Simulation summary

PbSbO2I in P21/m by HSE => theoretical Eg (direct) 3.231 eV, hole conductivity effective mass (directional harmonic mean) 1.056 m₀ [experimental value: PbSbO2I (alloy, I4/mmm): band gap = 2.48 eV (UV/Vis diffuse reflectance)]
RbNaSe in P4/nmm, (100) surface, 7.2 Å film by PET-OMAD-S (machine-learned potential) => surface energy 0.4 J m-2
InSnSb in P63mc by r²SCAN => bulk elastic modulus 34 GPa
half-Heusler TiNiGe in F-43m by GGA-PBEsol => εs 28
monoclinic Co4 Pd1 Pt3 in Cm, No. 8 by PET-OMat-S (machine-learned potential) => shear modulus (VRH average) 69.89 GPa, Young's modulus (Voigt–Reuss–Hill average) 186.6 GPa, highest phonon frequency at q = 0 for the cell used in the calculation 260.2 cm-1, νH 0.335, vL (polycrystal) 4.436 km/s, transverse elastic wave velocity in the polycrystal 2.209 km/s
Na2LiTeF in P4/mmm by WC => shear modulus (VRH average) 23.62 GPa, Young's modulus (Voigt–Reuss–Hill average) 57.93 GPa, νH 0.226, vL (polycrystal) 4.347 km/s, transverse elastic wave velocity in the polycrystal 2.586 km/s, Debye characteristic temperature from elastic data 320.8 K
orthorhombic C5 Mo2 Si3 in Imm2, No. 44, (0 1 0) surface plane, 22.9 Å thick film by r²SCAN+SOC => WF 5.2 eV
Al4N3P in Pm by r²SCAN+D3(BJ)-ATM => theoretical largest energy gap near the Fermi level 1.048 eV, theoretical E_gap (HOMO-LUMO) 1.048 eV
monoclinic ordered Mg₀.₇₅Cd₀.₁₂₅Zn₀.₁₂₅O in C2/m, No. 12, V_O× center (site 3 of 4), pure-element reservoirs, 32-atom supercell by r²SCAN+D4 => energy of formation 4.9 eV
I6 Mg2 Mn1, V_Mn× center in a sheet, 36 atoms per supercell by optPBE-vdW => WF 6.2 eV
monoclinic As2 Au4 Ba1 in C2/m, No. 12, (1 0 0) surface plane, 8.0 Å thick film by GGA-PBEsol => surface energy 0.4 J m-2
trigonal Co2 Fe1 in P3̄m1, No. 164, (101̄0) surface plane, 10.2 Å thick film by HSE (remark: doubtful: it includes the strain energy of another functional's geometry) => surface energy 2.4 J m-2
Cr6Rh5Pt in Immm by GGA-PBEsol (remark: doubtful) => a 3.703 Å, b-axis lattice constant 7.327 Å, unit-cell parameter c 11.16 Å, crystallographic density Dx 11.20 g/cc, average nearest-neighbor distance 2.587 Å, separation of the closest pair of atoms 2.578 Å
cubic Co1 Fe1 Mn1 Ti1 in F4̄3m, No. 216, (1 1 0) surface plane, 8.1 Å thick film by GGA-PBEsol (remark: doubtful) => surface energy 2.6 J m-2
CoTi2Ge2 in P4/mbm by vdW-DF-cx => density of states within about 0.2 eV of the Fermi energy 0.599 states/eV per atom
C15 ZrMo₂ by GGA-PBEsol => density of states within about 0.4 eV of the Fermi energy 0.626 states/eV per atom
Al1 Ni4, (001)-cut slab, approximately 7 Å thick, with Mo on the outermost Al sites by HSE => theoretical E_gap 0.0 eV
monoclinic Hf1 N6 Ta3 in P2₁/m, No. 11 by TASK => density of states within about 0.4 eV of the Fermi energy 0.204 states/eV per atom
monoclinic Ac1 Na2 Se4 Y1 in P2/m, No. 10, Cd_Na center (site 1 of 2), sublattice concentration 1/8 by HSE => substitution energy 2.7 eV
cubic ReO3 in Pm-3m, S substituting for O, 1 in 24 by SevenNet-0 (machine-learned potential) => substitution energy 3.1 eV
orthorhombic Cd2 Hg1 S2 Se1 in Cmc2₁, No. 36, (1 0 0) surface plane, 6.3 Å thick film by r²SCAN => surface energy 0.4 J m-2
monoclinic Ge4 Ni3 Rh1 in Pm, No. 6, V_Rh× center, pure-element reservoirs, 32-atom supercell by MACE-MPA-0 (machine-learned potential) => energy of formation 1.7 eV
trigonal Br6 Ca2 Mn1 in P3̄1m, No. 162, V_Br× center, 27 atoms per supercell by r²SCAN+rVV10 => average outward relaxation of the first-neighbor shell around the defect -0.059 Å, largest host-atom relaxation distance 0.155 Å
orthorhombic PbCl₂, (0 0 1) surface plane, 10.0 Å thick film by PET-OMAD-S (machine-learned potential) => surface energy 0.3 J m-2